| Formula | Symmetry | System | measured | Method | Remark | Result |
|---|---|---|---|---|---|---|
| LiGaSnSe4 | Ama2 | - | - | DFT (PBEsol) | - | computed band-gap energy 0.28 eV |
| TiAg | Pm-3m | - | - | RPA@PBEsol | doubtful: it includes the strain energy of another functional's geometry | E − E(P4/mmm) 27.51 meV atom⁻¹ |
| monoclinic Al3MgSr2 | Cm | - | - | DFT (r2SCAN) | - | ρ_calc 2.888 g cm⁻³; average nearest-neighbor distance 2.966 angstrom; unit-cell parameter a 11.50 angstrom; b-axis lattice constant 4.833 angstrom; lattice parameter c 8.002 angstrom; conventional unit cell angle β 133.5 deg |
| trigonal Ta3NaRb2O9 | P-3m1 | - | - | DFT (r2SCAN) | - | unit-cell parameter a 5.674 angstrom; lattice parameter c 6.936 angstrom; ρ_calc 7.564 g cm⁻³; average nearest-neighbor distance 2.168 angstrom |
| monoclinic Cu2NiTi | P2_1/m | - | - | DFT (r2SCAN) | - | transverse acoustic velocity vT in polycrystalline form 2.464 km/s; θD^el 357.5 K |
| monoclinic Ga3PAs2 | C2/c | - | - | HISS | - | computed band-gap energy 0.00 eV |
| tetragonal ZnLi2GeO4 | I-42m | - | - | SevenNet-l3i5 (machine-learned potential) | - | elastic constant C44 56.40 GPa; polycrystalline Poisson's ratio ν (Hill average) 0.296; vL (polycrystal) 6.062 km/s; transverse acoustic velocity vT in polycrystalline form 3.265 km/s; θD^el 485.4 K |
| orthorhombic Ag5Pt3 | Cmmm | - | - | DFT (PBEsol) | - | K0 170 GPa |
| MgSnZn2O4 | Imm2 | - | - | mBEEF | - | computed Eg (direct) 2.240 eV |
| monoclinic WAs2 | C2/m | - | - | hybrid DFT (HSE06) | - | electronic density of states near the Fermi level (within about 0.2 eV) 0.305 states/eV per atom |
| Hf2PdNi3Al2 | P3m1 | -0.5% uniaxial strain along [11-20] | - | DFT (PBEsol) | - | V/N 14.6 Å³/atom |
| trigonal ZrTh2O6 | P-3m1 | - | - | MACE-MPA-0 (machine-learned potential) | - | elastic constant C44 120.6 GPa; polycrystalline Poisson's ratio ν (Hill average) 0.315; vL (polycrystal) 6.074 km/s; transverse acoustic velocity vT in polycrystalline form 3.159 km/s; θD^el 440.1 K |
| trigonal In2CuAuSi4 | P3m1 | - | - | BEEF-vdW | - | formation enthalpy 0.36 eV/atom |
| cubic TiK2PoO6 | Fm-3m | - | - | hybrid DFT (HSE06) | - | V/N 12.7 Å³/atom |
| ScCuPb | P-62m | -0.8% biaxial strain in the (10-10) plane | - | TASK | - | electronic density of states near the Fermi level (within about 0.2 eV) 0.159 states/eV per atom |
| tetragonal PbGe4SiN8 | I-4 | - | - | DFT (r2SCAN) | - | ρ_calc 6.353 g cm⁻³; average nearest-neighbor distance 1.821 angstrom; unit-cell parameter a 6.907 angstrom; lattice parameter c 6.990 angstrom; mean distance between the lead site and the 4 closest atoms 2.063 angstrom |
| hexagonal NiRu9 | P-6m2 | - | - | BEEF-vdW | - | electronic density of states near the Fermi level (within about 0.2 eV) 0.982 states/eV per atom |
| trigonal Al9Cu4Ni2 | P-3m1 | - | - | PET-OMat-S (machine-learned potential) | - | softest optical mode frequency at q = 0 (negative if unstable) 67.94 cm-1 |
| trigonal Al3RuTi | P3m1 | - | - | SevenNet-l3i5 (machine-learned potential) | - | formation enthalpy -0.45 eV/atom |
| orthorhombic Cr2TaTiN4 | Pmm2 | at 4.5 GPa | - | mBEEF | doubtful | magnetic moment per atom 0.50 μB/atom |
| tetragonal NbNdO4 | I4_1/a | - | - | hybrid DFT (HSE06) | - | magnetic moment per atom 0.50 μB/atom |
| rhombohedral MnCa2Br6 | R-3 | - | - | r2SCAN+rVV10 | - | magnetic moment per atom 0.56 μB/atom |
| trigonal ZnEu2H6 | P-3m1 | - | - | DFT (PBEsol) | - | K0 64 GPa |
| CdCrF6 | R-3 | - | - | DFT (r2SCAN) | - | magnetic moment per atom 0.25 μB/atom |
| triclinic GaAlNa2SSe3 | P1 | - | - | DFT (r2SCAN) | - | formation enthalpy -1.16 eV/atom |
| La2InTe | R-3m | - | - | DFT (r2SCAN) | - | elastic constant C13 41.96 GPa; elastic constant C33 77.10 GPa; elastic constant C44 42.03 GPa; polycrystalline Poisson's ratio ν (Hill average) 0.310; vL (polycrystal) 3.549 km/s; transverse acoustic velocity vT in polycrystalline form 1.864 km/s |
| shandite Sn2Co3S2 | - | -1.5% biaxial strain in the (10-10) plane | unstrained Sn2Co3S2 (R-3m): volume 15.54 Å³/atom (diffraction) | DFT (PBEsol) | - | V/N 14.7 Å³/atom |
| chalcopyrite InCuTe2 | - | +2% biaxial strain in the (001) plane | unstrained InCuTe2 (I-42d): volume 29.33 Å³/atom (diffraction) | DFT (PBEsol) | - | V/N 30.0 Å³/atom |
| orthorhombic CuPtRhTi | Pmmm | - | - | DFT (PBEsol) | - | softest optical mode frequency at q = 0 (negative if unstable) 127.7 cm-1 |
| trigonal TaZrScO6 | P-31c | - | - | hybrid DFT (HSE06) | doubtful: it includes the strain energy of another functional's geometry | formation enthalpy -3.35 eV/atom |
| trigonal Ta2Sn2SSe7 | P3m1 | +1.6% biaxial strain in the (0001) plane, other dimensions held | - | HSE06+D3(BJ) | - | electronic density of states near the Fermi level (within about 0.4 eV) 0.279 states/eV per atom |
| rhombohedral RuCa4O6 | R-3c | -0.8% uniaxial strain along [0001] | - | DFT (PBEsol) | - | V/N 12.4 Å³/atom |